DFT results

HSE06 hybrid DFT gives Cu4Zn2Sn2Se7S [P1] (remark: doubtful: it includes the strain energy of another functional's geometry) a ΔH$_{mix}$ relative to Cu$_2$ZnSnS$_4$ (Pmn21) and Cu$_2$ZnSnSe$_4$ (Pmn21) of 3.407 meV per atom. r2SCAN meta-GGA predicts that CoPt2Cu [Pmmm] has a net spin moment of 0.68 Bohr magnetons per atom. GGA-PBEsol gives CdZnSi2SbP3 [P1] (at 4 GPa) a lowest optical-branch frequency at the BZ center (negative for an imaginary mode) of 56.76 1/cm. PBEsol+D3(BJ) predicts that CsNaSeF6 [P312] has an enthalpy of formation of -2.30 eV per atom. GGA-PBEsol gives Ta$_2$V$_5$ [I4/mmm] an enthalpy of formation of 0.04 eV per atom. EV93 gives CsAuTe2Se [C2/c] (remark: doubtful) a relative permittivity ε$_r$ (electronic contribution, averaged over directions) of 8.117 and a n$_{avg}$ (long-wavelength limit, mean over directions) of 2.849. r2SCAN+rVV10 gives CaSnI$_4$ [C2/m] a calculated smallest direct gap of 2.542 eV. As measured, MgZn2O3 (alloy, P63mc) has a band gap of 3.99 eV (film, optical transmission). mBJ gives MgZn$_2$O$_3$ [I4/mmm] (-1.6% biaxial strain parallel to (001)) a calculated VBM–CBM gap of 3.40 eV. MACE-MPA-0 (machine-learned potential) gives Ti4Ru4C3N [I4mm] a cell volume per atom of 11.4 Å³ per atom. MACE-MPA-0 (machine-learned potential) gives HfRuIrAl [F-43m] a G$_H$ of 99.48 GPa, an isotropic Young's modulus in the Voigt–Reuss–Hill (VRH) scheme of 261.1 GPa, a single-crystal elastic constant C11 of 334.2 GPa, a single-crystal elastic constant C12 of 180.4 GPa, a single-crystal elastic constant C44 of 118.2 GPa and a ν (Hill average) of 0.312. rSCAN gives ordered Al$_{0.5}$Ga$_{0.5}$Sb$_{0.25}$As$_{0.75}$ [Pmm2] a calculated smallest direct gap of 0.963 eV. GFN1-xTB (tight binding) predicts that ordered Ge$_{0.125}$Si$_{0.875}$C [P$\bar{4}$m2] (remark: without LO-TO splitting) has a highest optical phonon frequency at Γ of 772 1/cm. GGA-PBEsol gives CdZn4O5 [I4/mmm] a single-crystal elastic constant C33 of 241.2 GPa, a single-crystal elastic constant C44 of 66.72 GPa, a ν (Hill average) of 0.342, a polycrystalline P-wave velocity of 5.879 km/s, a polycrystalline transverse sound velocity of 2.878 km/s and a θ$_D$ from elastic constants of 440.1 K. optB88-vdW predicts that Rb$_4$SnPbAs$_4$ [I222] has a cell volume per atom of 38.2 Å³ per atom. HSE06 hybrid DFT gives CdSiN$_2$ [I$\bar{4}$2d] (-1.2% biaxial strain parallel to (001)) a cell volume per atom of 11.6 Å³ per atom. GGA-PBEsol gives Na$_4$H$_2$O$_2$BrCl [Pm] (uniaxial strain ∥ [010]: -2%) (remark: without LO-TO splitting) a highest optical phonon frequency at Γ of 3616 1/cm. Experiment gives Mg0.5Zn0.5O (alloy) a band gap of 4.5 eV (film). GLLB-SC predicts that ordered Mg$_{0.5}$Zn$_{0.5}$O [R3m] (biaxially strained by +3.6% in the (10$\bar{1}$0) plane, cell otherwise fixed) has a calculated VBM–CBM gap of 3.58 eV. GGA-PBEsol predicts that RuPtAl$_2$ [P4/mmm] has a cell volume per atom of 13.5 Å³ per atom. B3PW91 gives KMgPCl$_6$ [P312] a calculated VBM–CBM gap of 4.50 eV. AM05 gives BaPtBiO$_6$ [P312] (uniaxial strain ∥ [11$\bar{2}$0]: +0.5%) an electronic density of states near the Fermi level (within about 0.2 eV) of 0.868 states/eV per atom. PET-OMat-S (machine-learned potential) gives ordered In$_{0.5}$Ga$_{0.5}$As$_{0.25}$Sb$_{0.25}$P$_{0.5}$ [Pm] a G$_H$ of 31.10 GPa, an isotropic Young's modulus in the Voigt–Reuss–Hill (VRH) scheme of 78.37 GPa, a Γ-point frequency of the computational cell's topmost phonon branch of 333.5 1/cm, a ΔH$_{mix}$ relative to In$_2$Ga$_2$AsSb$_3$ (Pm) and In$_2$Ga$_2$AsP$_3$ (Pm) of 8.477 meV per atom, a ν (Hill average) of 0.260 and an empirically predicted hardness H$_V$ of 4.696 GPa. r2SCAN meta-GGA predicts that Y$_6$BiO$_{12}$ [R$\bar{3}$] (uniaxial strain ∥ [0001]: -0.8%) has a unit cell dimension a of 9.931 Å, a c of 9.267 Å, a mass per unit volume of 5.881 g/cm³, a mean nearest-neighbour (NN) spacing of 2.176 Å, a minimum distance from Bi to its nearest neighbors of 2.103 Å and a maximum first-shell Bi–neighbour separation r$_{max}$ of 2.103 Å. TASK gives SnAs4Se7 [P-3m1] an electron effective mass of 0.21 m_0. vdW-DF3-opt2 predicts that WCoPt [Imm2] has a cell volume per atom of 13.7 Å³ per atom. vdW-DF-cx predicts that Ni2In-type MnCoGe (uniaxial strain ∥ [11$\bar{2}$0]: +3%) has a cell volume per atom of 11.9 Å³ per atom. PET-MAD-S 1.6 (machine-learned potential) predicts that MgLaYAl [F$\bar{4}$3m] (remark: without LO-TO splitting) has a highest optical phonon frequency at Γ of 211 1/cm. GGA-PBEsol predicts that Cu2Sb-type manganese aluminum germanide [P4/nmm] (uniaxial strain ∥ [001]: +1%) (remark: without LO-TO splitting) has a highest optical phonon frequency at Γ of 328 1/cm. r2SCAN meta-GGA gives NiAu5Sn6 [R-3] a cell volume per atom of 21.9 Å³ per atom. r2SCAN meta-GGA predicts that Zn$_3$MoO$_6$ [R$\bar{3}$] has an electron effective mass of 1.04 m_0. PBE0+SOC gives LaCuHfS$_4$ [Imma] a calculated VBM–CBM gap of 1.92 eV. AM05 gives Hf$_6$Nb$_2$CrIn$_3$ [Cmmm] (remark: doubtful: it includes the strain energy of another functional's geometry) an enthalpy of formation of -0.12 eV per atom. BEEF-vdW gives Ru3TiAl2 [P-3m1] an electronic density of states near the Fermi level (within about 0.4 eV) of 0.666 states/eV per atom, a G$_H$ of 104.5 GPa, an isotropic Young's modulus in the Voigt–Reuss–Hill (VRH) scheme of 267.9 GPa, a Γ-point frequency of the computational cell's topmost phonon branch of 337.4 1/cm, a ΔH$_{mix}$ relative to RuAl (Pm$\bar{3}$m) and RuTi (Pm$\bar{3}$m) of -47.34 meV per atom and a ν (Hill average) of 0.281.